Computed values

* NbV₄Ir (F-43m), lattice parameters set to NbV₄Co values: hybrid DFT (HSE06) electronic density of states near the Fermi level (within about 0.2 eV) 0.839 states/eV per atom
* CaW₂O₆ (P-31m): DFT (PBEsol) cell volume per atom 12.9 Å^3/atom
* Pt₃Ni₇ (Amm2): DFT (r2SCAN) net spin moment 0.67 μB/atom
* Pd₂AuMg (P4₂/mmc), uniaxially strained by +1.5% along [110]: DFT (PBEsol) electronic density of states near the Fermi level (within about 0.4 eV) 0.307 states/eV per atom, ΔE vs. the undeformed cell 1.322 meV per atom, uniaxial tensile stress (negative in compression) 2.119 GPa
* Au8Zn2Mg (C2/m): DFT (LDA) (remark: doubtful: it includes the strain energy of another functional's geometry) ΔHf -0.26 eV/atom
* Sr₂ZrO₂S₂ (I4/mmm): SevenNet-0 (machine-learned potential) Hill-averaged shear modulus GH 47.16 GPa, isotropic Young's modulus in the Voigt–Reuss–Hill (VRH) scheme 120.6 GPa, elastic stiffness constant C11 197.2 GPa, elastic stiffness constant C12 78.59 GPa, elastic stiffness constant C13 41.45 GPa, elastic stiffness constant C33 129.6 GPa
* V₂MnAl (P4₂/mmc), lattice parameters set to V₂MoAl values: DFT (r2SCAN) nearest-neighbor distance averaged over all atoms 2.482 Å, ⟨d⟩ from the Mn site to its 14 NNs 2.814 Å
* Cu₂CdO₄ (I4₁/a), (001) biaxial strain, ε = +3%: hybrid DFT (HSE06) unit-cell parameter a 5.869 Å, cell parameter along the c axis 9.073 Å, mass density 6.451 g/cm3, nearest-neighbor distance averaged over all atoms 1.899 Å, shortest Cu–neighbor distance in the first coordination shell 1.825 Å, maximum first-shell bond length around copper 1.831 Å
* elemental rhodium (Fm-3m), (110) biaxial strain, ε = -1%: DFT (r2SCAN) electronic density of states near the Fermi level (within about 0.2 eV) 1.236 states/eV per atom, avg. Fermi velocity vF 6.403 10⁵ m/s, ΔE vs. the undeformed cell 5.211 meV per atom, average of the two in-plane principal stresses (tension taken as positive) -6.195 GPa
* Y₃AlN (Pm-3m): DFT (r2SCAN) ΔHf -1.10 eV/atom
* Hf₂VS₂Se₄ (P3m1): rev-vdW-DF2 cell volume per atom 22.3 Å^3/atom
* Cd₂BiCl (R3m): HSEsol theoretical band gap Eg 0.00 eV
* uranium(IV) oxysulfide (P4/nmm): DFT (r2SCAN) cell volume per atom 16.6 Å^3/atom [measured: volume = 16.43 Å³/atom (100 K, diffraction)]
* MgGaAlSe₂STe (P1): r²SCAN0 theoretical smallest direct gap 3.893 eV
* MnCoGe (P-62m): MS-PBEl (remark: doubtful: it includes the strain energy of another functional's geometry) ΔHf -0.30 eV/atom
* In₃Se (I4/mmm): DFT (r2SCAN) cell volume per atom 26.5 Å^3/atom
* C₈H₇BrO₂ (P-1), (001) biaxial strain, ε = +1%: r²SCAN+D3(BJ) (remark: doubtful) directional harmonic mean hole mass ⟨1/mh*⟩⁻¹ 3.626 m_e
* Cs₂MgMnAg₂S₄ (C222): SevenNet-0+D3(BJ) (machine-learned potential) cell volume per atom 25.9 Å^3/atom
* calcium dicarbide (I4/mmm), (110) biaxial strain, ε = -2.4%: DFT (PBEsol) directional harmonic mean hole mass ⟨1/mh*⟩⁻¹ 1.889 m_e, ΔE vs. the undeformed cell 11.97 meV per atom, average of the two in-plane principal stresses (tension taken as positive) -5.375 GPa
* YGe2TaO8 (I-4m2), +4.5% uniaxial strain along [001], other dimensions held: DFT (PBEsol) nearest-neighbor distance averaged over all atoms 1.857 Å, shortest Y–neighbor distance in the first coordination shell 2.217 Å, maximum first-shell bond length around yttrium 2.458 Å
* Ba2HgMoO6 (Fm-3m): vdW-DF3-opt1 (remark: doubtful) directional harmonic mean hole mass ⟨1/mh*⟩⁻¹ 0.560 m_e
* Ti₂AlC MAX phase, uniaxially strained by -2% along [0001]: DFT (r2SCAN) average strain perpendicular to the loading direction 0.343 %
* Ta₃Sn (Pm-3n), (110) biaxial strain, ε = -2%: CHGNet 0.3.0 (machine-learned potential) ΔE vs. the undeformed cell 7.828 meV per atom, average of the two in-plane principal stresses (tension taken as positive) -3.574 GPa
* TiW2Ga3 (Cmmm): r²SCAN+D3(BJ) cell volume per atom 15.0 Å^3/atom
* P13C2 (R-3m): HISS electronic density of states near the Fermi level (within about 0.4 eV) 0.280 states/eV per atom
* Zr₂Ta₃Cr (R-3m): PET-OMat-S (machine-learned potential) elastic stiffness constant C44 38.66 GPa, ν (Hill average) 0.362, longitudinal wave velocity of the polycrystalline aggregate 4.258 km/s, polycrystalline transverse sound velocity 1.982 km/s, θD^el 248.6 K
* Mg₃CdS₄ (P-43m): evGW0@PBEsol theoretical band gap Eg 4.27 eV
* Hf₂IrPtCu₂Al₂ (Fmm2): PET-MAD-S 1.6 (machine-learned potential) maximum zone-centre phonon frequency ω_max of the modelled cell 325.5 cm^-1, E − E(P-4m2 ordering) 77.32 meV per atom
* Sc₂VNiO₆ (P2₁/c): MACE-MPA-0 (machine-learned potential) Hill-averaged shear modulus GH 60.35 GPa, isotropic Young's modulus in the Voigt–Reuss–Hill (VRH) scheme 163.3 GPa, ν (Hill average) 0.353, longitudinal wave velocity of the polycrystalline aggregate 7.534 km/s, polycrystalline transverse sound velocity 3.594 km/s, θD^el 549.5 K
* HfTiO4 (Pm): DFT (LDA) directional harmonic mean hole mass ⟨1/mh*⟩⁻¹ 1.309 m_e
* calcium thioaluminate (I422): RPA@r²SCAN ΔHf -1.74 eV/atom
* Ti₂W₃Ni (C2), under 6 GPa pressure: v2-sregTM electronic density of states near the Fermi level (within about 0.2 eV) 0.900 states/eV per atom